Simulation summary

Within DFT (r2SCAN), zinc-blende BeO is found to have a cell volume per atom of 6.9 Å3/atom. As measured, BeO (P63mc) has a volume of 6.90 Å³/atom (diffraction).
Within SCAN+rVV10, Ni2CuSn (I4/mmm) (+2% biaxial strain in the (001) plane) is found to have a cell volume per atom of 12.7 Å3/atom. Experimentally, unstrained Ni2CuSn (Fm-3m) has a volume of 13.05 Å³/atom (diffraction).